Computed values

AcMoO$_3$ (Pnma, no. 62)
functional: r2SCAN+U
V/N: 14.1 Å³ per atom

RbBiF6 (R-3)
functional: r2SCAN
V/N: 16.7 Å³ per atom
measured: volume 16.93 Å³/atom (diffraction)

LiBaP (P63/mmc)
functional: HSE06
calculated band gap E$_g$: 1.69 eV

Ge$_3$K$_2$Zn (P6/mmm, no. 191)
functional: r2SCAN
crystal density: 3.64 g/cm^3
cohesive energy E$_c$: 2.67 eV atom⁻¹
N(E$_F$): 0.23 per eV per atom

HgPtS$_2$ (P2$_1$/c, no. 14)
functional: r2SCAN
crystal density: 9.03 g/cm^3
signed distance to the hull of all other phases (positive above): 15 meV/atom
cohesive energy E$_c$: 3.39 eV atom⁻¹

As$_2$LiSe$_2$Y$_3$ (R$\bar{3}$m, no. 166)
functional: HSE06
magnetic moment: 0.00 μB per atom

AuKO$_2$ (Cmcm, no. 63)
functional: HSE06
calculated band gap E$_g$: 2.99 eV

B$_2$MgO$_4$ (I$\bar{4}$, no. 82)
functional: PBE
magnetic moment: 0.00 μB per atom

S$_4$TaW (Pmma, no. 51)
functional: r2SCAN+rVV10
magnetic moment: 0.00 μB per atom

Cu$_3$IrLa$_4$O$_{12}$ (P$\bar{1}$, no. 2)
functional: r2SCAN
magnetic moment: 0.10 μB per atom

BaClH$_3$Sr (P3m1, no. 156)
functional: r2SCAN+rVV10
magnetic moment: 0.00 μB per atom

Na3Li7S5 (Cm)
functional: r2SCAN+rVV10
magnetic moment: 0.00 μB per atom